DFT results

ReCoP in Pnma
functional: BEEF-vdW
computed band gap: 0.00 eV

Rb2SnO3 in Cmc21
functional: optB86b-vdW
computed band gap: 2.32 eV

sodium plumbate in No. 12
functional: HSE06
computed band gap: 2.58 eV

CaMg2Hg in Cmcm
functional: r²SCAN
computed band gap: 0.00 eV

LiMg2Pt3Sb3 in No. 156
functional: r²SCAN
computed band gap: 0.00 eV

ZnPt(CN)4 in P42/mcm
functional: HSE06
computed band gap: 5.52 eV

potassium metagallate in No. 46
functional: DD-r2SCANH with spin-orbit coupling
computed band gap: 6.60 eV

InSiHS in Pmn21
functional: r2SCAN+rVV10
computed band gap: 1.03 eV

lithium aluminum molybdate in No. 3
functional: HSE06
computed band gap: 3.79 eV

monoclinic lead selenate
functional: r2SCAN+rVV10
computed band gap: 4.02 eV
measured: band gap 4.3 eV (powder, diffuse reflectance)

Hf3GeO8 in No. 121
functional: DD-r2SCANH with spin-orbit coupling
computed band gap: 7.23 eV

double perovskite Na2LiAlH6
functional: HSE06
computed band gap: 3.79 eV

ZrNbGa in P63/mmc
functional: r²SCAN
computed band gap: 0.00 eV

NaGe2N3 in Cmc21
functional: HSE06
computed band gap: 4.01 eV

PbSn in No. 123
functional: r2SCAN+rVV10
computed band gap: 0.00 eV

Cs2SnAs2 in Ibam
functional: HSE06
computed band gap: 1.68 eV

RbBiTi2O6 in No. 6
functional: LDA
computed band gap: 2.50 eV

Cd2SnSiP4 in No. 82
functional: HSE06
computed band gap: 2.03 eV

fergusonite lanthanum niobate
functional: HSE06
computed band gap: 5.36 eV
measured: band gap 4.35 eV (monoclinic fergusonite, powder, UV-vis diffuse reflectance)

NaRhH3 in No. 63
functional: r²SCAN
computed band gap: 0.00 eV

PbLa2S4 in No. 122
functional: HSE06
computed band gap: 2.78 eV

Na2Ca3AuSb3 in Amm2
functional: LAK
computed band gap: 0.83 eV

ReSeS in P-1
functional: HSE06
computed band gap: 1.61 eV
measured: ReSeS (alloy, P-1): optical gap 1.39 eV (exciton peak in optical absorption)

Cs2TeO3 in P-3
functional: HSE06
computed band gap: 4.73 eV

RbTlO2 in R-3m
functional: DD-r2SCANH with spin-orbit coupling
computed band gap: 2.75 eV

cadmium selenite in No. 148
functional: HSE06
computed band gap: 4.08 eV

BiHg2BeF7 in No. 2
functional: HSE06
computed band gap: 3.96 eV

KGeCl3 in R-3
functional: r2SCAN+rVV10
computed band gap: 4.00 eV

Li2Mg2HfSe5 in No. 12
functional: r²SCAN
computed band gap: 1.69 eV

BaTb2MgO5 in No. 62
functional: r²SCAN
remark: 4f levels left out
computed band gap: 3.97 eV

potassium lanthanum sulfide in No. 194
functional: HSE06
computed band gap: 3.44 eV
measured: KLaS2 (R-3m): band gap 3.82 eV (doped, band edge in photoluminescence excitation)

HgSeO2F in No. 2
functional: r2SCAN+rVV10
computed band gap: 3.67 eV